## EuC2 [I4/mmm]
DFT (r2SCAN) results
net magnetic moment μ: 0.00 μ_B/atom
measured: saturation moment per atom = 2.333 μB (magnetization)